Computed values

With r2SCAN+D3(BJ), we obtain for CaZn2PAs (P2/m) a density of states within about 0.2 eV of the Fermi level of 0.228 states/eV per atom.
Calculations on Ta2O5 (I4/mmm) (at 1.5 GPa) with LDA (remark: doubtful) yield a hole mass (harmonic mean over directions) of 1.523 m_e.
Calculations on HfSnO4 (Cmmm) (+2.4% biaxial strain in the (001) plane) with PBE0@PBE yield a computed band gap of 4.69 eV.
With optB88-vdW, we obtain for cubic strontium titanium trioxide (Pm-3m) a computed smallest direct gap of 2.192 eV. Measurements on SrTiO3 (Pm-3m) find a smallest direct gap of 3.77 eV (cubic perovskite, single crystal, 300 K, spectroscopic ellipsometry).
With PBEsol, we obtain for Ba2BiTaO6 (P4/mmm) a volume of 15.6 Å³/atom.
Calculations on Sn3GeO8 (C2/m) (-2.4% uniaxial strain along [010], other dimensions held) with PBEsol yield a mean distance to the nearest neighbour of 1.950 Å, a shortest distance from Sn to its first shell of neighbours of 2.008 Å and a longest distance from Sn to its first shell of neighbours of 2.071 Å.
Calculations on stannic selenide (Ibam) (+1% uniaxial strain along [100]) with PBE+D3(BJ) yield an energy relative to the unstrained cell of 0.071 meV/atom and a uniaxial stress, positive in tension of 0.088 GPa.
Calculations on Hg2Sb2O5 (P-3m1) with LDA (remark: doubtful: it includes the strain energy of another functional's geometry) yield an energy of formation of -1.01 eV/atom.
With PET-OMAD-S (machine-learned potential), we obtain for SrHfPt2 (Amm2) a shear modulus (Hill average) of 29.62 GPa, a Young's modulus (Hill average) of 76.44 GPa, a Poisson's ratio (Hill average) of 0.290, a longitudinal speed of sound in a polycrystal of 2.811 km/s, a transverse speed of sound in a polycrystal of 1.528 km/s and an elastic Debye temperature of 182.6 K.
With PBE, we obtain for TaNb3C2N2 (Pmm2) (-2.25% biaxial strain in the (100) plane) an energy relative to the unstrained cell of 23.21 meV/atom and a mean in-plane stress, positive in tension of -15.27 GPa.
Calculations on an atomically thin sheet of gallium monoselenide with PBE+D3 yield a computed smallest direct gap of 1.980 eV.
Calculations on zinc-blende aluminum monophosphide (+3.6% uniaxial strain along [110]) with PBE yield a computed smallest direct gap of 2.761 eV. Experiment gives unstrained AlP (cubic, F-43m) a smallest direct gap of 3.6 eV (4.2 K, at Γ point).
Calculations on CaAl2Si2-type BaCd2As2 (P-3m1) with PBEsol yield a volume of 26.9 Å³/atom.
With PBE, we obtain for BaMg2PAs (P4mm) a mean electron mass of 0.35 m_e.
Calculations on MoAl2 (P4/mmm) (-1.5% biaxial strain in the (001) plane) with PBE yield a strain normal to the (001) plane of 0.805 %.
Calculations on KH2N (P42/ncm) with optB88-vdW yield a volume of 12.4 Å³/atom. Experiment gives KH2N (P21/m) a volume of 13.86 Å³/atom (diffraction).
With MACE-MPA-0 (machine-learned potential), we obtain for Cu3Au-type PtCu3 a bulk modulus of 154 GPa.
With LDA, we obtain for HfTiO4 (I-4m2) (+1.5% biaxial strain in the (110) plane) a strain normal to the (110) plane of -1.815 %.
With PBEsol, we obtain for CuPt-type InAlP2 a lowest optical phonon at the zone centre (negative if imaginary) of 75.27 cm⁻¹.
Calculations on hexagonal boron nitride (+1% biaxial strain in the (0001) plane) with rev-vdW-DF2 yield an energy relative to the unstrained cell of 5.696 meV/atom and a mean in-plane stress, positive in tension of 10.29 GPa.
Calculations on Ti3Nb2Cu5 (P3m1) with PET-OMat-S (machine-learned potential) yield a volume of 15.0 Å³/atom.
With GFN1-xTB (tight binding), we obtain for InGaPAs (P3m1) (remark: without LO-TO splitting) a top optical phonon of 320 cm-1.
With vdW-DF, we obtain for NbW3S2Se6 (P3m1) (+3.6% biaxial strain in the (0001) plane) a density of states within about 0.4 eV of the Fermi level of 0.232 states/eV per atom.
With r2SCAN, we obtain for tetragonal potassium chlorostannate (P4/mnc) a computed smallest direct gap of 3.256 eV.